First-principles data

Task: estimate the r2SCAN+rVV10 shifted to the HSE06 gap result for C10H14N2O3 (P-1).
Answer: Abbe number 5.4

Q: What does r²SCAN give for Mn2PdPt (I4/mmm, no. 139)?
A: The field gradient Vzz (Pt) is 10.7 ×10²¹ V/m² and the field gradient's asymmetry (Pt) is 0.00.

Q: What does HSE give for the (N_O + Sr_Zr) complex in monoclinic zirconia (P2_1/c, no. 14) (remark: N_O–Sr_Zr(+5) may not be converged)?
A: The transition level above valence band (+5/+3) is 0.51 eV and the transition level below conduction band (+5/+3) is 4.78 eV.

Q: What does r2SCAN+SOC give for Ir2FeGa (P4/mmm, no. 123)?
A: The orbital moments (spins along c, Ir) is 0.058 μB, the orbital moments (spins along c, Fe) is 0.061 μB, the orbital moments (spins along a, Ir) is 0.060 μB and the orbital moments (spins along a, Fe) is 0.081 μB.

Task: estimate the r2SCAN with HSE06 band edges result for P on O's site in tetragonal BaTiO3 (P4mm) (site 1b at 0.5 0.5 0.04, in the growth that favours it most) (remark: further charges may be stable; By its imaginary polar vibration the perfect crystal would distort at 0 K, and these numbers are for the undistorted form).
Answer: formation energy with Fermi level at valence band top (charge +3) -3.76 eV, formation energy with Fermi level at valence band top (charge +1) 1.58 eV, formation energy with Fermi level at valence band top (charge 0) 4.17 eV and formation energy with Fermi level at valence band top (charge -1) 6.43 eV

Q: What does r2SCAN+SOC give for BaMnIrO6 (P312)?
A: The magnetic anisotropy constant is 23.2 MJ/m³ and the magnetic anisotropy energy is 9.4 meV per magnetic atom.

Q: What does r2SCAN+rVV10 with HSE06 band edges give for cubic PbSe(110) with a cubic Y2O3(110) overlayer (remark: this method missed its lab check)?
A: The conduction offset (film less substrate) is 3.06 eV.

Q: What does r2SCAN+rVV10 give for P6/mmm BaAg5(0001) on F-43m BAs(111)B?
A: The interface dipole is -1.67 eV.

Q: What does r2SCAN+rVV10 with HSE06 band edges give for a tetragonal NbP(001)/orthorhombic FeSe2(010) stack (remark: this method failed a lab check: a barrier's change between two metals on one substrate)?
A: The electron barrier is 0.91 eV and the hole barrier is 0.64 eV.

Task: estimate the r²SCAN result for Mn6RuIr (P4/m, no. 83).
Answer: quadrupole coupling size (Ir) 21.0 MHz and highest NQR line (Ir) 10.5 MHz

Q: What does r2SCAN+SOC give for FeNi4Ir (Cmmm)?
A: The orbital moments (spins along a, Fe) is 0.074 μB, the orbital moments (spins along a, Ir) is 0.090 μB, the orbital moments (spins along c, Fe) is 0.068 μB and the orbital moments (spins along c, Ir) is 0.108 μB.

Task: estimate the r2SCAN with HSE06 band edges result for a Hf_Lu center in Lu(SeO3)F (P2_1/m, no. 11) (in the growth that favours it most).
Answer: formation energy with Fermi level in mid gap 1.12 eV

Q: What does r²SCAN give for Ba2Pt4AuIn3 (P-4m2, no. 115)?
A: The field gradient Vzz (Au) is 4.69 ×10²¹ V/m² and the field gradient's asymmetry (Au) is 0.00.

Task: estimate the r2SCAN+SOC result for electrons in gamma-indium(III) selenide.
Answer: highest power factor over relaxation time (300 K) 1.6 ×10¹⁰ W/(m K² s) and highest power factor over relaxation time (900 K) 12 ×10¹⁰ W/(m K² s)

Task: estimate the r²SCAN result for MgPtZn (Cmcm, no. 63).
Answer: field gradient Vzz (Pt) 11.5 ×10²¹ V/m² and field gradient's asymmetry (Pt) 0.74

Q: What does HSE give for FrMn2F6 (Imma, no. 74)?
A: The sizes of the largest moments within atomic spheres (Mn) is 4.13 μB and the sizes of the largest moments within atomic spheres (F) is 0.10 μB.

Q: What does revTPSS give for antimony pentoxide (C2/c, no. 15)?
A: The volume is 12 Å³ per atom.
Experimentally, Sb2O5 (C2/c) has a volume of 11.37 Å³/atom (diffraction).

Q: What does r2SCAN with HSE06 band edges give for interstitial vanadium in orthorhombic bismuth vanadate (in the growth that favours it most) (remark: further charges may be stable)?
A: The formation energy with Fermi level at valence band top (charge +1) is -0.78 eV.

Q: What does r2SCAN with HSE06 band edges give for lithium niobite (R3m, no. 160)?
A: The p type limit above valence band is -0.82 eV and the n type limit below conduction band is 0.45 eV.

Q: What does r²SCAN give for Ca2Ir2Pt (Immm, no. 71)?
A: The field gradient Vzz (Ir) is -19.3 ×10²¹ V/m² and the field gradient's asymmetry (Ir) is 0.12.

Q: What does r2SCAN+SOC give for Fr2MnCl5 (I4mm, no. 107)?
A: The orbital moments (spins along c, Mn) is -0.007 μB and the orbital moments (spins along a, Mn) is 0.007 μB.

Task: estimate the r2SCAN+rVV10 with HSE06 band edges result for Im-3 CoSb3(110) on P-4m2 CdZnTe2(100) [zincblende (110)] (remark: this method missed its lab check).
Answer: conduction offset (film less substrate) 0.00 eV

Q: What does r2SCAN+rVV10 give for Cs2Cu2NpSe4 (C2/m, no. 12)?
A: The band centre from the valence band top (filled shells, Np 5f) is -1.22 eV, the electrons per atom (filled shells, Se 4p) is 4.8 and the band centre from the valence band top (filled shells, Se 4p) is -2.96 eV.

Q: What does r2SCAN with HSE06 band edges give for Ba on Au's site in CuAuGa2O4 (P-6m2) (in the growth that favours it most) (remark: further charges may be stable)?
A: The formation energy with Fermi level in mid gap is 2.42 eV.